Computed values

Within PET-MAD-S 1.6 (machine-learned potential), B2 OsTi is found to have an atomic volume of 15 Å³ per atom. Measurements on OsTi (Pm-3m) find a volume of 14.61 Å³/atom (diffraction).